Simulation summary

We ran DFT-PBEsol on rhombohedral ZrSiC₂ (R3m) (+0.75% uniaxial deformation along [0001]) and found that its computed smallest valence-to-conduction band gap at the same k-point is 0.948 eV.
We ran DFT-PBE on LiRhO2 (R-3m) (on the lattice of LiCoO2) and found that its computed smallest valence-to-conduction band gap at the same k-point is 1.536 eV.
When zinc-blende BN (-2.4% uniaxial deformation along [110]) is calculated with TPSS, the computed smallest valence-to-conduction band gap at the same k-point is 8.809 eV. In the lab, BN (hexagonal (h-BN), P63/mmc) shows a smallest direct gap of 6.4 eV (film, 300 K, photocurrent spectroscopy).
When zinc-blende GaP (F-43m) (-1.2% biaxial strain in the (001) plane) is calculated with DFT (LDA), the computed smallest valence-to-conduction band gap at the same k-point is 1.732 eV. Experimentally, unstrained GaP (F-43m) has a smallest direct gap of 2.77 eV (E0 transition).
We ran DFT-HSE06 on c-BP (-1.5% uniaxial deformation along [110]) and found that its computed smallest valence-to-conduction band gap at the same k-point is 4.121 eV. In experiments on BP (F-43m), the smallest direct gap is 4.25 eV (film, photo- and electroreflectance).
When HgZnS2 (P3m1) is calculated with HSE06@PBE, the computed smallest valence-to-conduction band gap at the same k-point is 1.453 eV.
When tetragonal InAl₂P₂As (I-4m2) ((001) plane strained biaxially by -3%) is calculated with DFT-PBEsol, the computed smallest valence-to-conduction band gap at the same k-point is 1.737 eV.
We ran TASK on fluorite-type SrCl₂ (Fm-3m) and found that its computed smallest valence-to-conduction band gap at the same k-point is 7.794 eV. As measured, it has a band gap of 7.5 eV.
We ran GW (G0W0 from PBEsol) on tetragonal Ga₂AlP₂As (I-4m2) and found that its computed smallest valence-to-conduction band gap at the same k-point is 2.168 eV.
When cubic Mg₂Si ((001) plane strained biaxially by -0.75%) is calculated with rSCAN, the computed smallest valence-to-conduction band gap at the same k-point is 2.454 eV. In experiments on unstrained Mg2Si (antifluorite, Fm-3m), the smallest direct gap is 2.27 eV (E0 transition at k = 0, tentative assignment, electroreflectance).
We ran GW (G0W0 from PBE) on AlAs and found that its computed smallest valence-to-conduction band gap at the same k-point is 2.954 eV. Experimentally, it has a smallest direct gap of 2.95 eV (zincblende, 300 K).
We ran DFT-HSE06 on tetragonal ordered Mg₀.₅Zn₀.₅O (P4/mmm) and found that its computed smallest valence-to-conduction band gap at the same k-point is 4.651 eV. In the lab, Mg0.5Zn0.5O (alloy, P63mc) shows a band gap of 4.5 eV (film).
We ran PBE0@PBE on GaN (P = 4 GPa) and found that its computed smallest valence-to-conduction band gap at the same k-point is 4.031 eV. Experimentally, GaN (wurtzite, P63mc) at ambient pressure has a band gap of 3.42 eV.
We ran PBE0 on antifluorite Na₂S (Fm-3m) and found that its computed smallest valence-to-conduction band gap at the same k-point is 4.213 eV.
When cubic HfPdPb (F-43m) is calculated with DFT-HSE06, the computed smallest valence-to-conduction band gap at the same k-point is 1.706 eV.
We ran HSE06@PBE on CuPt-type In₀.₅Al₀.₅P and found that its computed smallest valence-to-conduction band gap at the same k-point is 2.395 eV. In the lab, In0.5Al0.5P (zincblende random alloy, F-43m) shows a smallest direct gap of 2.6 eV (film, low-temperature optical absorption).
We ran GW (G0W0 from LDA) on hexagonal ordered Si₀.₅Ge₀.₅ (P-6m2) and found that its computed smallest valence-to-conduction band gap at the same k-point is 0.894 eV.
When tetragonal Li₂CN₂ (I4/mmm) ((001) plane strained biaxially by +1.5%) is calculated with DFT-r2SCAN, the computed smallest valence-to-conduction band gap at the same k-point is 4.017 eV.
We ran HSE06@PBE on orthorhombic TlI and found that its computed smallest valence-to-conduction band gap at the same k-point is 2.650 eV. Experiment gives TlI (Cmcm) a band gap of 2.79 eV.
When Zn2SSe (P-4m2) (-3% biaxial strain in the (001) plane, other dimensions held) is calculated with r²SCANh, the computed smallest valence-to-conduction band gap at the same k-point is 3.103 eV.
We ran DFT-r2SCAN on cubic Ca₂Si and found that its computed smallest valence-to-conduction band gap at the same k-point is 0.757 eV. In experiments on Ca2Si (Pnma), the band gap is 0.9 eV (298 K).
We ran HSE06@PBE on cubic K₂SnF₆ (Fm-3m) and found that its computed smallest valence-to-conduction band gap at the same k-point is 7.927 eV.
When ZrCoAs (F-43m) is calculated with GW (G0W0 from PBE), the computed smallest valence-to-conduction band gap at the same k-point is 2.152 eV.
When ZnO (F-43m) (+1.5% biaxial strain in the (001) plane) is calculated with RPBE, the computed smallest valence-to-conduction band gap at the same k-point is 0.600 eV. Experiment gives unstrained ZnO (zinc blende, F-43m) a band gap of 3.27 eV.